{"formula": "CdZnGeS4", "sg": "Imma", "xc": "PBEsol+D3", "V/N [Å³/atom]": 19.6}
{"formula": "La2C2IBr", "sg": "Cm", "xc": "PBE+D3(BJ)", "V/N [Å³/atom]": 26.3}
{"formula": "Cu2NF", "sg": "P-4m2", "xc": "GGA-PBEsol", "formation energy from the elements [eV/atom]": -0.19}
{"formula": "Ba2SrHfTi2O9", "sg": "Cmmm", "xc": "GGA-PBEsol", "electron band mass [m0]": 0.63}
{"formula": "CoNiCu2", "sg": "Cm", "xc": "AM05", "mean density of states in a window of roughly ±0.4 eV centred on EF [states/eV per atom]": 1.035, "spin polarization around the Fermi energy [%]": -62.01, "largest atomic spin magnetic moment [μB]": 1.670}
{"formula": "Sc2AlRu", "sg": "P4/mmm", "xc": "GGA-PBE", "V/N [Å³/atom]": 17.8}
{"formula": "β-GaS", "sg": "P63/mmc", "case": "sheet, 2 layers", "xc": "HSE06@PBE", "computed energy band gap [eV]": 2.83, "measured": "GaS (beta-GaS, hexagonal layered, P63/mmc): band gap = 2.44 eV (few layers, 10.3 nm, spectroscopic imaging ellipsometry)"}
{"formula": "ordered Sn2.25Si0.75O4", "sg": "C222", "case": "neutral V_O center (site 5 of 6), 28-atom cell, from the pure elements", "xc": "r²SCAN", "formation enthalpy [eV]": 3.78}
{"formula": "TlInP2S7", "sg": "C2", "case": "Ge_P center, 1 in 6", "xc": "LDA", "remark": "doubtful: it includes the strain energy of another functional's geometry", "substitutional energy [eV]": 0.94}
{"formula": "rock-salt lead monotelluride(001) surface", "case": "6.4 Å film", "xc": "HSEsol", "computed minimum direct energy gap [eV]": 1.626, "measured": "bulk PbTe (rocksalt, Fm-3m): smallest direct gap = 0.32 eV (300 K)"}
{"formula": "In3NPAs", "sg": "P3m1", "case": "neutral As_P center (site 1 of 2), 36-atom cell", "xc": "GGA-PBE", "average displacement of first-nearest-neighbor atoms away from the defect site [Å]": 0.069, "maximum displacement of a host atom from its unrelaxed position [Å]": 0.084}
{"formula": "InSbSTe2", "sg": "R3m", "case": "Br_Te center (next to 3 Sb), 1 in 14", "xc": "r2SCAN+D4", "computed maximum gap around the Fermi energy [eV]": 0.798, "computed energy gap between occupied and unoccupied states [eV]": 0.000}
{"formula": "PbSnS2", "sg": "P2_1/m", "case": "2D form, 3 layers", "xc": "LDA", "remark": "doubtful: the cells may differ in a second way, such as a distortion that only some of them made, so their differences needn't come from the stated change", "electron band mass [m0]": 0.23}
{"formula": "Pt", "sg": "Fm-3m", "case": "(111) surface, 11.5 Å film", "xc": "MACE-MPA-0 (machine-learned potential)", "surface formation energy [J m-2]": 1.67, "measured": "Pt (Fm-3m): mean surface energy = 2.28 J/m² (solid at melting point)"}
{"formula": "ScIn2AlO6", "sg": "R3", "case": "Pb substituting for Sc, 1 in 4", "xc": "GGA-PBE", "computed maximum gap around the Fermi energy [eV]": 1.446, "computed energy gap between occupied and unoccupied states [eV]": 0.000}
{"formula": "NiAs-type NiTe", "sg": "P63/mmc", "xc": "LDA", "V/N [Å³/atom]": 17.5, "measured": "volume = 18.15 Å³/atom (diffraction)"}
{"formula": "TaNb2AsP2", "sg": "Cm", "case": "S substituting for P (site 3 of 4), 1 in 12", "xc": "LDA", "remark": "doubtful: it includes the strain energy of another functional's geometry", "substitutional energy [eV]": -0.66}
{"formula": "CoPdNi2(010) surface", "sg": "C2/m", "case": "6.5 Å film", "xc": "EAM (force field)", "surface formation energy [J m-2]": 1.93}
{"formula": "Ta2TiC3(100) surface", "sg": "C2/m", "case": "6.6 Å film", "xc": "PET-OMat-S (machine-learned potential)", "surface formation energy [J m-2]": 1.48}
{"formula": "HfZr2N4", "sg": "I-42d", "xc": "GGA-PBEsol", "mean high-frequency relative permittivity": 7.137, "n∞ (orientational average)": 2.671}
{"formula": "ordered Ge0.5Si2.5N4", "sg": "Pm", "case": "neutral Ge_Si center (site 2 of 5), 28-atom cell, from the pure elements", "xc": "AM05", "remark": "doubtful: it includes the strain energy of another functional's geometry", "formation enthalpy [eV]": 2.43}
{"formula": "NaGe3P3", "sg": "Pmc2_1", "xc": "GGA-PBE", "computed maximum gap around the Fermi energy [eV]": 1.118, "computed energy gap between occupied and unoccupied states [eV]": 1.118, "measured": "optical gap = 2.06 eV (at an unstated temperature, by diffuse reflectance)"}
{"formula": "Hf2TiC3", "sg": "Immm", "case": "(001) surface, 4.8 Å film", "xc": "GGA-PBE", "E_vac − EF [eV]": 3.05}
{"formula": "HgZnSSe", "sg": "P3m1", "case": "neutral V_Zn center (next to 3 S and 1 Se), 32-atom cell, from the pure elements", "xc": "GGA-PBEsol", "formation enthalpy [eV]": 2.93}
{"formula": "MnBi2Se2Te2", "sg": "R-3m", "xc": "PBE+D3(BJ)", "length of lattice vector a [Å]": 4.146, "c lattice constant [Å]": 39.37, "density ρ [g/cc]": 7.531, "average nearest-neighbor distance [Å]": 2.899, "mean interlayer spacing ⟨d⟩ [Å]": 13.12}
{"formula": "AlVC2", "sg": "P6_3mc", "case": "neutral C_i center, 32-atom cell", "xc": "GGA-PBEsol", "maximum displacement of a host atom from its unrelaxed position [Å]": 0.861}
{"formula": "Li2LuBiS4", "sg": "C2/m", "xc": "PW91", "hole effective mass (harmonic mean over directions) [m0]": 0.827}
{"formula": "3R-tantalum(IV) selenide", "case": "2D form, 4 layers", "xc": "PBE+D3(BJ)", "mean density of states in a window of roughly ±0.2 eV centred on EF [states/eV per atom]": 0.779}
{"formula": "Li3Mg3Ag2", "sg": "Amm2", "case": "neutral Mg vacancy (site 2 of 2), 32-atom cell", "xc": "GGA-PBEsol", "average displacement of first-nearest-neighbor atoms away from the defect site [Å]": -0.095, "maximum displacement of a host atom from its unrelaxed position [Å]": 0.507}
{"formula": "L10 NiCu(110) surface", "case": "7.0 Å film", "xc": "GGA-PBE", "remark": "doubtful: it includes the strain energy of another functional's geometry", "surface formation energy [J m-2]": 1.86}
{"formula": "ordered In0.5Ga0.5Sb(11-20) surface", "sg": "P3m1", "case": "6.7 Å film", "xc": "GGA-PBE", "E_vac − E_CBM [eV]": 4.22}
{"formula": "titanium", "sg": "Fm-3m", "xc": "GGA-PBE", "mean density of states in a window of roughly ±0.2 eV centred on EF [states/eV per atom]": 1.637, "⟨vF⟩ [10⁵ m/s]": 3.567}